First-principles data

## orthorhombic Nb3Zr in Cmmm, #65, +2.4% biaxial strain in the (001) plane
PET-OMat-S (machine-learned potential) results
volume: 19.7 Å³/atom

## SnSiO4 in I41md
r²SCAN results
volume: 10.0 Å³/atom

## L12 Pt3Sc in Pm-3m, #221
vdW-DF-C09 results
density of states within about 0.2 eV of the Fermi level: 0.670 states/eV per atom
mean Fermi velocity: 3.998 10⁵ m/s

## hexagonal diamond silicon, -0.75% biaxial strain in the (0001) plane
revPBE results
lowest optical phonon at the zone centre (negative if imaginary): 108.3 cm⁻¹

## trigonal ordered AlTe0.25Se0.25S0.5 in P3m1, #156
PET-OMAD-S+D3(BJ) (machine-learned potential) results
remark: without LO-TO splitting
highest zone-center phonon: 469 cm-1

## cubic ordered HgSe0.75S0.25 in P-43m, #215, on the lattice of Cd4Se3S
r²SCAN results
mean distance to the nearest neighbour: 2.597 Å
mean distance from the Hg site to its 4 nearest neighbours: 2.631 Å

## tetragonal ordered Sc0.5In0.5N in P4/mmm, #123, +1% uniaxial strain along [110], other dimensions held
GGA-PBEsol results
remark: without LO-TO splitting
highest zone-center phonon: 505 cm-1

## InGaBi2 in R3m
HSE results
calculated band gap: 0.00 eV

## BaPbO3 in Pm-3m, on the lattice of BaMoO3
r²SCAN results
mean distance to the nearest neighbour: 2.188 Å
mean distance from the Pb site to its 6 nearest neighbours: 2.021 Å

## wurtzite lithium chloride
PET-MAD-S 1.6 (machine-learned potential) results
remark: without LO-TO splitting
highest zone-center phonon: 370 cm-1
expt.: LiCl (Fm-3m): highest zone-centre phonon 201 cm⁻¹ (film, far-infrared transmission)

## rhombohedral Pd4Pt in R-3m, #166, +1% uniaxial strain along [0001]
GGA-PBEsol results
mean transverse strain: -0.318 %

## rhombohedral ordered PbSe0.5Te0.5 in R-3m, #166
r²SCAN results
remark: without LO-TO splitting
highest zone-center phonon: 124 cm-1

## Ni in Fm-3m
r²SCAN results
density of states within about 0.2 eV of the Fermi level: 1.292 states/eV per atom
mean Fermi velocity: 3.390 10⁵ m/s
spin polarisation near the Fermi level: -77.93 %
largest spin moment on one atom: 0.777 μB
Drude plasma energy (mean over directions): 7.652 eV
resistivity times mean free path, ρλ (mean over directions): 4.571 10⁻¹⁶ Ω m²
expt.: ordered moment 0.6 μB (fcc, for Ni, 0 K, neutron diffraction), plasma energy 4.9 eV; Ni (Fm-3m): product of resistivity and mean free path 18.3 10⁻¹⁶ Ω m² (film, 295 K, by Fuchs' model, Fuchs-Sondheimer fit of resistivity against thickness)

## tetragonal Ag2Lu in I4/mmm, #139
r²SCAN results
density of states within about 0.2 eV of the Fermi level: 0.324 states/eV per atom
mean Fermi velocity: 6.953 10⁵ m/s

## tetragonal lead titanate, -1.5% biaxial strain in the (110) plane, other dimensions held
GGA-PBEsol results
calculated smallest direct gap: 2.068 eV

## rhombohedral Zn4NaSb2 in R-3m, #166
r²SCAN results
density: 5.652 g/cm³
mean distance to the nearest neighbour: 2.739 Å
lattice constant a: 4.757 Å
lattice constant c: 23.75 Å
mean distance from the Zn site to its first shell of neighbours: 2.881 Å

## orthorhombic ordered W0.5Mo0.5N in Pmm2, #25, -1.5% uniaxial strain along [001]
GGA-PBE results
longest distance from W to its first shell of neighbours: 2.199 Å
mean transverse strain: 0.344 %

## tetragonal TaVO4 in P-4m2, #115
GGA-PBE results
remark: doubtful: it includes the strain energy of another functional's geometry
formation energy: -2.44 eV/atom

## alpha′-InAg3, +1.5% biaxial strain in the (110) plane
RPBE results
density of states within about 0.2 eV of the Fermi level: 0.288 states/eV per atom
mean Fermi velocity: 12.32 10⁵ m/s

## hexagonal Sn6Mn6Hf in P6/mmm, #191, -1.5% uniaxial strain along [0001]
GGA-PBEsol results
magnetic moment: 0.97 μB/atom

## rhombohedral Y4LaN5 in R-3m, #166, +2% biaxial strain in the (0001) plane, other dimensions held
PET-MAD-S 1.6 (machine-learned potential) results
lowest optical phonon at the zone centre (negative if imaginary): 67.53 cm⁻¹

## trigonal HfSSe in P3m1, #156, at 1 GPa
PBE+D3(BJ) results
change in volume: -2.647 %

## rhombohedral SnTiCd2O6 in R3, #146
r²SCAN results
volume: 12.5 Å³/atom

## SiGe in Pmna
GGA-PBEsol results
calculated smallest direct gap: 0.465 eV

## trigonal ordered GaSe0.75S0.25 in P3m1, #156
HSE results
calculated band gap: 1.58 eV

## Sb4Se3Te3, sheet, +1.5% biaxial strain in its plane
GGA-PBE results
remark: doubtful: the gap is so narrow that the bands may be inverted
hole mass (harmonic mean over directions): 0.436 m_e

## monoclinic PbSi2N4 in Cc, #9
PET-OMAD-S (machine-learned potential) results
formation energy: -0.27 eV/atom

## trigonal BaZrS3 (barium zirconium sulfide) in P3m1, #156
PW91 results
electron effective mass: 0.80 m_e

## orthorhombic ordered In0.75Al0.25P0.75As0.25 in Aem2, #39, +1% uniaxial strain along [010]
SevenNet-0 (machine-learned potential) results
volume: 25.6 Å³/atom

## trigonal WSiC2 in P3m1, #156, +4.5% shear strain between [11-20] and [1-100]
GGA-PBEsol results
mean distance to the nearest neighbour: 1.915 Å
shortest distance from W to its first shell of neighbours: 1.976 Å
longest distance from W to its first shell of neighbours: 2.097 Å

## cubic Al2PtLi in Fm-3m, #225
GGA-PBEsol results
remark: without LO-TO splitting
highest zone-center phonon: 431 cm-1

## Sr4VRe2O12 in R-3
PBE+U results
volume: 13.0 Å³/atom